First-principles data

[HSE03+SOC] orthorhombic C1 Hf1 N2 Ti3 (space group Imm2): density of states within about 0.2 eV of the Fermi energy = 0.514 states/eV per atom
[GGA-PBEsol] trigonal Al1 Ga3 N3 P1 (space group P3m1): density of states within about 0.2 eV of the Fermi energy = 0.059 states/eV per atom, isotropic shear modulus μ (Hill approximation) = 69.47 GPa, VRH Young's modulus = 179.3 GPa, elastic stiffness constant C11 = 230.3 GPa, elastic stiffness constant C12 = 99.07 GPa, elastic stiffness constant C13 = 81.51 GPa
[HSE06] tetragonal intermetallic CuAl5 (space group I4/mcm): calculated bandgap = 0.00 eV
[HSE06] monoclinic lead metavanadate (space group C2/m) (remark: without LO-TO splitting): highest phonon wavenumber at q = 0 (without LO–TO splitting) = 1027 cm-1
[RPA@r2SCAN] Ta3Ru (space group Fm-3m): ΔE_f = -0.22 eV per atom
[GGA-PBEsol] rhombohedral Al1 As2 Ga4 P3 (space group R3m), +1.5% equibiaxial strain in (10-10) (remark: doubtful): mean clamped-ion dielectric constant = 11.34, n_∞ (orientational average) = 3.368
[r²SCAN] tetragonal Hg1 K2 Se4 Si1 (space group I-42m), +1.2% uniaxial deformation along [001]: calculated lowest direct bandgap = 2.248 eV
[PET-OMAD-S (machine-learned potential)] NaLaSe2 (space group P-3m1): isotropic shear modulus μ (Hill approximation) = 16.99 GPa, VRH Young's modulus = 43.32 GPa, elastic stiffness constant C11 = 53.96 GPa, elastic stiffness constant C12 = 25.61 GPa, elastic stiffness constant C13 = 14.15 GPa, elastic stiffness constant C33 = 73.03 GPa
[sX-LDA] tetragonal Rb2NaNbO4 (rubidium sodium niobium oxide) (space group I-42m): cell volume per atom = 19.5 Å³ per atom
[rVV10] trigonal F1 Ru1 Te1 (space group P3m1): net magnetic moment μ = 0.33 μ_B/atom
[HISS] TiAl3 (space group Pm-3m), at 12 GPa: density of states within about 0.2 eV of the Fermi energy = 0.426 states/eV per atom, average electron speed at the Fermi level = 6.312 10⁵ m/s
[HSE06] orthorhombic intermetallic Au3Sn (space group Pmmn): ΔE_f = -0.05 eV per atom
[r2SCAN+D3(BJ)-ATM] ilmenite-type LiNbO3 (space group R-3): cell volume per atom = 11.0 Å³ per atom; vs measured: volume 11.26 Å³/atom (diffraction)
[M05-2X] orthorhombic CdHgZn2Te4 (cadmium mercury zinc telluride) (space group Amm2): calculated bandgap = 3.72 eV
[r2SCAN+D3(BJ)] tetragonal ZnIn2ZrN4 (zinc indium zirconium nitride) (space group I-4) (remark: doubtful): hole effective mass m_h* harmonically averaged over directions = 1.784 m₀
[r²SCAN] tetragonal intermetallic TaNb2Al (space group P4/mmm): room-temperature resistivity = 29.5 μΩ-cm
[SevenNet-0 (machine-learned potential)] TaCuPtPd (space group I-4m2): cell volume per atom = 15.1 Å³ per atom
[rev-vdW-DF2] HfTaN (space group Pmn21): cell volume per atom = 14.1 Å³ per atom
[r2SCAN+D3(BJ)-ATM] cubic Sr2GaNbO6 (strontium gallium niobium oxide) (space group Fm-3m): cell volume per atom = 12.2 Å³ per atom
[r²SCAN] triclinic As4 Cs3 H4 Rb1 (space group P1), pressure: 3 GPa: lowest optical-branch frequency at the BZ center (negative for an imaginary mode) = 45.23 cm-1
[r²SCAN] monoclinic As1 O8 Sb1 V2 (space group P2): calculated bandgap = 2.42 eV
[r2SCAN+D3(BJ)] trigonal Ga7 In1 S2 Se6 (space group P3m1), pressure: 1 GPa: lowest optical-branch frequency at the BZ center (negative for an imaginary mode) = 15.29 cm-1
[r2SCAN+SOC] tetragonal SrPtTe (strontium platinum telluride) (space group I4_1md): cell volume per atom = 26.9 Å³ per atom
[HISS] tetragonal intermetallic Hf2PdIn (space group P4/mmm): calculated bandgap = 0.00 eV